First-principles data

crystal; symmetry; system; theory; remark; result; measured
Nb₄AlGaC₂; P-6m2; 3/3 superlattice; PET-OMat-S (machine-learned potential); -; E_form -0.54 eV per atom; -
TiWAlC; P6₃mc; -; r²SCAN; -; mean atomic volume 13.3 Å^3/atom; -
SnTe2; -; sheet, two layers, parallel, Te over a deeper Te; PBE+D3; doubtful; average DOS within approximately ±0.2 eV of the Fermi level 0.474 states/eV per atom; -
wurtzite ZnSe; P6₃mc; -; PBE0; -; calculated energy band gap 3.19 eV; band gap = 2.83 eV (wurtzite, 300 K)
InGaSSe; -; 2D form, bilayer, 180° twist, Se on top of S; LDA; doubtful; EA 4.92 eV; -
Pd2CoNiGe2Si2; Pm; 2 + 2 superlattice; MACE-MPA-0 (machine-learned potential); -; E_form -0.39 eV per atom; -
TaNbPb₂S₄; P-6m2; 1/1 superlattice; PBE; -; average DOS within approximately ±0.4 eV of the Fermi level 0.323 states/eV per atom; -
GaSe; -; 2D form, bilayer, 180° twist, Se on top of Ga; LAK; -; E_vac − E_VBM 5.78 eV; -
Tl₂O; -; 2D form, double layer, interlayer rotation 180°, Tl over a subsurface Tl site; PBEsol+D3(BJ); -; EA 4.13 eV; -
ordered Cd₀.₂₅Mg₀.₇₅Se; Cm; -; TPSS; -; E_form -1.16 eV per atom; -
In₂GaAlSb₄; P-4m2; -; RPBE; -; calculated energy band gap 0.16 eV; -
PtNiCu; P3m1; -; PET-OMat-S (machine-learned potential); -; "elastic stiffness coefficient c44 60.63 GPa; frequency of the highest optical mode at Γ in the computed cell 259.4 cm⁻¹"; -
MnCrN₂F₂; Cmm2; 2/2 superlattice; HSE06; -; calculated energy band gap 0.00 eV; -
WS₂; -; 2D form, bilayer, one layer rotated by 180°, S directly above S; LDA; -; binding energy per unit area between the two layers 0.082 J/m^2; -
WMo3; P4/mmm; -; PBE; -; "a-axis lattice constant 3.163 angstrom; cell length c 6.328 angstrom; calculated density 12.37 g/cm³; mean NN distance 2.738 angstrom; average distance from W to its 8 nearest neighbors 2.743 angstrom"; -
InGaAl2N4; P3m1; 2 + 2 superlattice; PBE; -; calculated energy band gap 0.97 eV; -
Zn₂PI; -; 2D form, bilayer, 180° twist, I on top of P; PET-MAD-S 1.6+D3(BJ) (machine-learned potential); -; binding energy per unit area between the two layers 0.228 J/m^2; -
TaNb3BiAsP2; Pm; 2 + 2 superlattice; PET-OMAD-S (machine-learned potential); -; "Voigt–Reuss–Hill shear modulus 75.13 GPa; aggregate Young's modulus Y (VRH) 195.1 GPa; polycrystalline Poisson's ratio ν (Hill average) 0.298; polycrystalline longitudinal sound velocity 5.254 km/s; transverse elastic wave velocity in the polycrystal 2.817 km/s; θD^el 359.7 K"; -
HfSSe; -; 2D form, bilayer, one layer rotated by 180°, S directly above S; PBE0@PBE; -; EA 4.40 eV; -
ordered Zr₀.₅Ti₀.₅; P-3m1; 4/4 superlattice; revPBE; -; mean atomic volume 20.8 Å^3/atom; -
hexagonal close-packed Lu; -; -; MACE-MPA-0 (machine-learned potential); -; mean atomic volume 29.1 Å^3/atom; volume = 29.50 Å³/atom (diffraction)
RuIrCo; P3m1; -; PBEsol; doubtful; net magnetization 0.42 μB/atom; -
LiScSe2; P-6m2; -; PET-MAD-S 1.6 (machine-learned potential); -; "Voigt–Reuss–Hill shear modulus 12.23 GPa; aggregate Young's modulus Y (VRH) 33.90 GPa; elastic stiffness coefficient c11 57.42 GPa; elastic stiffness coefficient c12 54.00 GPa; elastic stiffness coefficient c13 20.16 GPa; elastic stiffness coefficient c33 155.0 GPa"; -
IrO₂; -; 2D form, double layer, interlayer rotation 180°, O over a subsurface O site; rev-vdW-DF2; -; work function φ 6.63 eV; -
Ti₄P₂IBr; P-6m2; 1/1 superlattice; revTPSS; -; mean atomic volume 17.4 Å^3/atom; -
K4Cl2IBr; P2/c; 2 + 2 superlattice; LDA; -; E_form -1.98 eV per atom; -
LaAg₂; P6/mmm; -; r2SCAN+D3(BJ); -; E_form -0.27 eV per atom; -
La3Sc; Imm2; -; MACE-MPA-0 (machine-learned potential); -; mean atomic volume 33.8 Å^3/atom; -
HfMoN₂; P-6m2; -; TPSS; -; average DOS within approximately ±0.4 eV of the Fermi level 0.283 states/eV per atom; -
Sc₂SeTe₂; -; 2D form, bilayer, 180° twist, Te on top of Se; LDA; -; calculated direct gap Eg,dir 0.914 eV; -
FeNiSeTe; P3m1; 1/1 superlattice; PBE; -; net magnetization 0.54 μB/atom; -
Cd2Mg2SeTe3; Pmm2; -; PBE; -; mh* (harmonic average over directions) 0.303 m_0; -